Crystal; Symmetry; System; Theory; Remark; Highest-frequency Γ mode without LO–TO splitting [cm^-1]; measured
orthorhombic Nb2TaMo; Pmmm; cell parameters taken from Nb2WMo; LDA; without LO-TO splitting; 257; -
rhombohedral GaSb3Se4Te2; R3m; -; r²SCAN+rVV10; without LO-TO splitting; 205; -
tetragonal Y3Ru2Ni; P4/mmm; +1% biaxial strain parallel to (110); r²SCAN; without LO-TO splitting; 216; -
orthorhombic Cd2Hg2STe3; Pmm2; -; Stillinger-Weber (force field); without LO-TO splitting; 340; -
orthorhombic Ca6SiGeO2; Imm2; under 2 GPa pressure; HSE; without LO-TO splitting; 404; -
rutile VO2; P42/mnm; at 4.5 GPa; GGA-PBEsol; without LO-TO splitting; 720; VO2 (low-temperature phase, P21/c) at ambient pressure: highest zone-centre phonon 710 cm⁻¹ (infrared-active, E perpendicular to a_m, infrared spectroscopy)
cubic NbCo2Cu; Fm-3m; -; optB88-vdW; without LO-TO splitting; 236; -
orthorhombic Mg2CuZnO4; Pmm2; -; r²SCAN+rVV10; without LO-TO splitting; 717; -
cubic Sr3PbO4; Pm-3m; -; GGA-PBEsol; without LO-TO splitting; 276; -
hexagonal SrPtGa; P-6m2; -; GGA-PBEsol; without LO-TO splitting; 212; -
cubic V6CuPd; Pm-3; -; SevenNet-0 (machine-learned potential); without LO-TO splitting; 239; -
Sr3Hf3Sb2P4; P-1; -; HSE; without LO-TO splitting; 319; -
Ru2Pt; Immm; -; MACE-MPA-0 (machine-learned potential); without LO-TO splitting; 178; -
trigonal CdZn5Se6; P3m1; cell parameters taken from MgZn5Se6; GGA-PBEsol; without LO-TO splitting; 245; -
tetragonal CsBe4P3; P4/mmm; -; MACE-MPA-0 (machine-learned potential); without LO-TO splitting; 601; -
Pd5Sn7; I4mm; -4.5% uniaxial strain along [100]; PET-OMat-S (machine-learned potential); without LO-TO splitting; 196; -
rhombohedral MgVI4; R-3m; uniaxially strained by +1.2% along [11-20]; HSE06+D3(BJ); without LO-TO splitting; 292; -
LiAl2NbO6; R3; -; GGA-PBEsol; without LO-TO splitting; 732; -
cubic Pd7Li; Fm-3m; -; GGA-PBEsol; without LO-TO splitting; 346; -
h-MgO; P63/mmc; at 8 GPa; GGA-PBEsol; without LO-TO splitting; 578; MgO (rocksalt, Fm-3m) at ambient pressure: highest zone-centre phonon 396.5 cm⁻¹ (single crystal, 295 K, infrared reflectance)
trigonal ordered NbS0.5Se1.5; P3m1; -; rVV10; without LO-TO splitting; 345; -
PtNbSe4; P2/m; on the lattice of ZrNbSe4; rVV10; without LO-TO splitting; 226; -
orthorhombic Ru2CuPtO8; Immm; -; PET-OMat-S (machine-learned potential); without LO-TO splitting; 700; -
trigonal Zn4S2SeTe; P3m1; -; Stillinger-Weber (force field); without LO-TO splitting; 446; -